We ran DFT (PBEsol) on InMg2Pd3 in P-3m1, no. 164 and found that its incompressibility is 119 GPa.
When As2BaNiRu in I-4m2, no. 119 is calculated with SevenNet-0 (machine-learned potential) (remark: doubtful: it relaxed to a cell whose proportions differ from the given one's by over 8%), the incompressibility is 68 GPa.
We ran MACE-MPA-0 (machine-learned potential) on Ta4W5 in C2/m, no. 12 and found that its incompressibility is 307 GPa.
When CuPd3Sn2 in P4/mmm, no. 123 is calculated with HSE12s, the incompressibility is 126 GPa.
When Zr2Sn3S7Se3 in P3m1 is calculated with MACE-MPA-0+D3(BJ) (machine-learned potential), the incompressibility is 38 GPa.
When NbSnY in P4/nmm, no. 129 is calculated with PET-MAD-S 1.6 (machine-learned potential) (remark: doubtful: the cell is unstable against strain in DFT), the incompressibility is 77 GPa.
We ran DFT (PBEsol) on AuCa2P in R3m, no. 160 and found that its incompressibility is 42 GPa.
When Ag2KSb in Fm-3m, no. 225 is calculated with AM05, the incompressibility is 45 GPa.
We ran SevenNet-l3i5 (machine-learned potential) on SSe3Te2Y4 in C2, no. 5 and found that its incompressibility is 37 GPa.
When HgP2 in Pna2_1, no. 33 is calculated with DFT (PBEsol), the incompressibility is 66 GPa.
We ran PET-MAD-S 1.6 (machine-learned potential) on NbCu2Pt in P4/mmm and found that its incompressibility is 173 GPa.
When dinickel boride in C2/m, no. 12 is calculated with SevenNet-0 (machine-learned potential), the incompressibility is 222 GPa. Measurements on Ni2B (I4/mcm) find a bulk modulus of 236.8 GPa (powder, high-pressure X-ray diffraction).
When Au2HgScSi2 in P-6m2, no. 187 is calculated with PET-OMAD-S (machine-learned potential), the incompressibility is 102 GPa.
We ran DFT (PBEsol) on Au4La in I4/mmm, no. 139 and found that its incompressibility is 115 GPa.
We ran rVV10 on Ge3Se12SiSn4 in P1, no. 1 and found that its incompressibility is 25 GPa.
We ran SevenNet-l3i5 (machine-learned potential) on Al2CaNi3 in P6/mmm, no. 191 and found that its incompressibility is 116 GPa.